First-principles data

formula; symmetry; theory; remark; result; measured
H-LaBO3; P21/m; HSE06; -; "theoretical direct gap E_g^dir 6.55 eV; theoretical band gap with SOC 6.25 eV"; -
CuIn2PSe2; I-4m2; HSE06; -; theoretical direct gap E_g^dir 0.78 eV; -
CdBeTe2; I-42d; HSE06; -; theoretical direct gap E_g^dir 2.67 eV; -
scheelite-type SrMoO4; -; HSE06; -; "theoretical direct gap E_g^dir 5.25 eV; theoretical band gap with SOC 5.24 eV"; -
Li2GeTe3; Cmc21; HSEsol; -; "theoretical direct gap E_g^dir 1.84 eV; theoretical band gap with SOC 1.23 eV; density 4.38 g/cm³; formation energy with respect to competing phases 36 meV/atom"; -
MgAl2S4; Fd-3m; r²SCAN; -; theoretical direct gap E_g^dir 3.03 eV; MgAl2S4 (Pnma): band gap = 4.14 eV (single crystal, 300 K, optical energy gap)
Li3V4O12; P1; HSE06; -; theoretical direct gap E_g^dir 2.17 eV; -
CaSnO3; R-3; HSE06; -; "theoretical direct gap E_g^dir 5.13 eV; theoretical band gap with SOC 4.85 eV; density 5.14 g/cm³; formation energy with respect to competing phases -10 meV/atom"; "band gap = 4.4 eV (powder, optical absorption); CaSnO3 (perovskite type, Pnma): density = 5.572 g/cm³ (X-ray cell volume)"
Ba4Ta2O9; P-3c1; HSE06; -; theoretical direct gap E_g^dir 5.33 eV; -
Sc6WO12; R-3; HSE06; -; "theoretical direct gap E_g^dir 4.93 eV; theoretical band gap with SOC 4.72 eV; density 5.00 g/cm³; formation energy with respect to competing phases 5 meV/atom"; -
MgHg2CdTe4; I-42m; HSE06; -; "theoretical direct gap E_g^dir 1.06 eV; density 6.23 g/cm³; formation energy with respect to competing phases 8 meV/atom"; -
MnTi2S6; C2/m; HSE06; -; theoretical direct gap E_g^dir 0.88 eV; -
HgTeO4; P2/c; HSE06; -; "theoretical direct gap E_g^dir 3.32 eV; theoretical band gap with SOC 2.85 eV; density 7.29 g/cm³; formation energy with respect to competing phases -26 meV/atom"; -
ZrNb2O6; P42/mnm; r²SCAN; -; theoretical direct gap E_g^dir 0.28 eV; -
LaTiNbO6; P3; HSE06; -; theoretical direct gap E_g^dir 5.25 eV; -
RuAs12O20; I23; HSE06; -; theoretical direct gap E_g^dir 2.52 eV; -
SrPrCuSe3; Pnma; HSE06; 4f levels left out; theoretical direct gap E_g^dir 1.79 eV; -
Lu2O2Se; P-3m1; HSE06; -; theoretical direct gap E_g^dir 3.11 eV; -
Sc4In2O9; P-3c1; PBE0; -; "theoretical direct gap E_g^dir 6.20 eV; theoretical band gap with SOC 6.19 eV; density 5.11 g/cm³; formation energy with respect to competing phases 46 meV/atom"; -
Cs3ErF6; C2/m; HSE06; 4f levels left out; "theoretical direct gap E_g^dir 8.34 eV; theoretical band gap with SOC 8.24 eV"; -
Na2ZnSiO4; Pc; HSE06; -; theoretical direct gap E_g^dir 5.31 eV; -
nordenskiöldine (CaSn(BO3)2); -; r2SCANh; -; "theoretical direct gap E_g^dir 6.14 eV; density 4.20 g/cm³; formation energy with respect to competing phases -16 meV/atom"; density = 4.2 g/cm³ (nordenskioldine, dolomite type, measured specific gravity)
Sr2Sn3O8; C2/m; HSE06; -; "theoretical direct gap E_g^dir 4.48 eV; theoretical band gap with SOC 4.11 eV"; -
SrPbGeO5; P-1; HSE06; -; theoretical direct gap E_g^dir 3.10 eV; -